{"formula": "HfTiS₄", "sg": "Pc", "xc": "DFT-r2SCAN", "computed band gap [eV]": 0.80}
{"formula": "LiGaS₂", "sg": "P-3m1", "case": "(10-10) surface plane, film thickness 18.3 Å", "experiment": "bulk LiGaS2 (Pna21): band gap = 4.15 eV", "xc": "rSCAN", "computed band gap [eV]": 1.70}
{"formula": "α-quartz GeO₂", "case": "(0001) surface plane, film thickness 5.7 Å", "experiment": "bulk GeO2 (hexagonal, quartz type, P3121): band gap = 6.6 eV", "xc": "DFT-PBEsol", "computed band gap [eV]": 1.91}
{"formula": "Cu2In2STe3", "sg": "C2", "xc": "DFT-HSE06", "computed band gap [eV]": 0.82}
{"formula": "Sb₂O₂BrI", "sg": "P4mm", "case": "freestanding sheet, 1-layer", "xc": "DFT-HSE06", "computed band gap [eV]": 1.93}
{"formula": "Sc₃AlN₄", "sg": "P-43m", "xc": "r2SCANh", "computed band gap [eV]": 3.76}
{"formula": "TiSi₂", "case": "slab model of the (010) surface, approximately 8 Å thick", "xc": "DFT (LDA)", "computed band gap [eV]": 0.00}
{"formula": "Mg₂SSe", "sg": "R-3m", "xc": "DFT-PBEsol", "computed band gap [eV]": 1.86}
{"formula": "MgCd4HgS6", "sg": "Cm", "xc": "PBE0@PBE", "computed band gap [eV]": 2.72}
{"formula": "TaS₂", "sg": "R-3m", "case": "freestanding sheet, N = 3 layers", "xc": "r2SCAN+rVV10", "computed band gap [eV]": 0.00}
{"formula": "fergusonite YNbO₄", "sg": "C2/c", "experiment": "band gap = 4.1 eV (powder, absorption edge and luminescence excitation)", "xc": "DFT-r2SCAN", "computed band gap [eV]": 4.15}
{"formula": "InSe", "sg": "R3m", "experiment": "band gap = 1.32 eV (rhombohedral, indirect)", "xc": "DFT (LDA)", "remark": "doubtful: the gap is so narrow that the bands may be crossed or inverted", "computed band gap [eV]": 0.13}
{"formula": "Ba2Si", "sg": "Fm-3m", "case": "(111) surface, 9.3 Å film", "xc": "GLLB-SC", "computed band gap [eV]": 1.26}
{"formula": "LaErO₃", "sg": "P3m1", "xc": "DFT-PBE", "computed band gap [eV]": 0.92}
{"formula": "β-Bi₂Pd", "case": "(100) surface plane, film thickness 5.0 Å", "experiment": "bulk Bi2Pd (β, I4/mmm): band gap = 0 eV (a metal, no gap)", "xc": "DFT-PBEsol", "computed band gap [eV]": 0.00}
{"formula": "HfTiO₄", "sg": "P2₁2₁2", "case": "(010) surface plane, film thickness 5.1 Å", "experiment": "HfTiO4 (orthorhombic, Pbcn): optical gap = 3.42 eV (film, annealed, indirect allowed transition, XPS Hf:Ti 0.38:0.62, optical absorption)", "xc": "HSEsol", "computed band gap [eV]": 4.59}